## 2H-WSe2 (space group P63/mmc), +2.25% biaxial strain in the (0001) plane
PET-OMat-S+D3(BJ) (machine-learned potential) results
remark: without LO-TO splitting
top optical phonon: 299 cm-1
experiment: unstrained WSe2 (P63/mmc): highest zone-centre phonon 310 cm⁻¹ (resonant Raman scattering)